Calculated properties

DFT (PBE) predicts that a (110) film of ScPdSb (about 9 Å thick (on the ordered crystal's own axes), with Ta for the outermost Sb) has a calculated VBM–CBM gap of 0.00 eV.
hybrid DFT (HSE06) predicts that the (11-20) surface of wurtzite mercury selenide (film 6.5 angstroms in thickness) has a calculated VBM–CBM gap of 1.81 eV. As measured, bulk HgSe (F-43m) has a band gap of 0.0 eV (zero-gap material).
RPBE predicts that the (010) surface of sodium scandium chloride Na3ScCl6 in P21/c (film 10.8 angstroms in thickness) has a calculated VBM–CBM gap of 3.26 eV.
DFT (PBEsol) gives the (110) surface of chalcopyrite cadmium germanium arsenide (film 8.4 angstroms in thickness) a calculated VBM–CBM gap of 0.55 eV. Measurements on bulk CdGeAs2 (I-42d) find a band gap of 0.57 eV.